Computed values

Mg2HfO4 in Fd-3m (at 8 GPa) was studied in PBEsol, where its computed smallest direct gap equals 4.838 eV.

chalcostibite CuSbS<sub>2</sub> in Pnma (+1.5% axial strain in the [100] direction) was studied in HSE06, where its computed smallest direct gap equals 1.611 eV. In experiments on unstrained CuSbS2 (Pnma), the smallest direct gap is 1.6 eV (300 K, optical absorption).

ordered AlAs<sub>0.6</sub>Sb<sub>0.4</sub> in R3m was studied in HSE06, where its computed smallest direct gap equals 1.359 eV.

Cu<sub>2</sub>InScO<sub>4</sub> in P2/m was studied in DD-r2SCANH, where its computed smallest direct gap equals 3.175 eV.

Within r2SCAN+SOC, In8P5Sb3 in Pm (remark: doubtful: the gap is so narrow that the bands may be crossed or inverted) is found to have a computed smallest direct gap of 0.061 eV.

Within GW (G0W0@PBE), HfZr2TiO8 in Pm (+1% biaxial strain in the (001) plane) is found to have a computed smallest direct gap of 5.749 eV.

AuIrS<sub>2</sub> in R-3m was studied in r2SCAN0, where its computed smallest direct gap equals 3.568 eV.

Within HSE06, K<sub>2</sub>YO<sub>6</sub>I in Fm-3m (biaxially strained by +2% in the (001) plane) is found to have a computed smallest direct gap of 4.150 eV, an energy relative to the unstrained cell of 9.579 meV/atom and a mean in-plane stress, positive in tension of 5.233 GPa.

Within HSE06, AlSiCN in P3m1 (under an applied pressure of 4 GPa) is found to have a computed smallest direct gap of 5.593 eV.

Na2TlInCl4 in P2/m (on the lattice of Na2TlInBr4) was studied in mTASK, where its computed smallest direct gap equals 5.222 eV.

Within HSE06, KAu<sub>2</sub>PSe<sub>4</sub> in I222 (under an applied pressure of 1.5 GPa) is found to have a computed smallest direct gap of 1.577 eV.

ordered Ga<sub>0.5</sub>In<sub>0.5</sub>AlO<sub>3</sub> in P-3m1 (constrained to the ScInAl<sub>2</sub>O<sub>6</sub> lattice) was studied in HISS, where its computed smallest direct gap equals 5.450 eV.

Within HSE06, Rb<sub>2</sub>AuCuS<sub>2</sub> in C2/m is found to have a computed smallest direct gap of 2.484 eV.

Within DD-RSH-CAM, NO2 in Im-3 (at 3 GPa) is found to have a computed smallest direct gap of 7.359 eV.

Within PBEsol, ordered Sc<sub>0.5</sub>Al<sub>0.5</sub>N in P3m1 is found to have a computed smallest direct gap of 3.263 eV.

Within DD-r2SCANH, Ba<sub>2</sub>SrCdS<sub>4</sub> in P2/m is found to have a computed smallest direct gap of 3.515 eV.

anatase TiO2 in I41/amd (-0.8% uniaxial strain along [001]) was studied in GLLB-SC, where its computed smallest direct gap equals 4.551 eV. Measurements on unstrained TiO2 (anatase, I41/amd) find a smallest direct gap of 3.5 eV.

Within PBE0, BeCdSe2 in Cm is found to have a computed smallest direct gap of 3.137 eV.

Cs<sub>5</sub>AuCl<sub>4</sub> in I4/mmm (constrained to the Cs<sub>5</sub>AuBr<sub>4</sub> lattice) was studied in HSE06, where its computed smallest direct gap equals 3.280 eV.

ordered Mg<sub>0.5</sub>Cd<sub>0.25</sub>Zn<sub>0.25</sub>O in I-42m (biaxially strained by +1.6% in the (001) plane) was studied in HSE06, where its computed smallest direct gap equals 2.991 eV.

Within HSE06, Cu<sub>2</sub>MgGeS<sub>2</sub>Te<sub>2</sub> in Fmm2 (constrained to the Cu<sub>2</sub>CdGeS<sub>2</sub>Te<sub>2</sub> lattice) is found to have a computed smallest direct gap of 1.052 eV.

Within PBEsol, NaNO<sub>3</sub> in R32 is found to have a computed smallest direct gap of 3.439 eV.

Within GLLB-SC, Ga<sub>2</sub>AlN<sub>3</sub> in P3m1 (uniaxially strained by +3% along [0001], zero transverse strain) is found to have a computed smallest direct gap of 3.407 eV. In the lab, Ga2AlN3 (alloy, P63mc) shows a band gap of 4.09 eV (film, photoluminescence peak).

SrInO<sub>6</sub>I in P312 (constrained to the RaInO<sub>6</sub>I lattice) was studied in PBEsol, where its computed smallest direct gap equals 2.021 eV.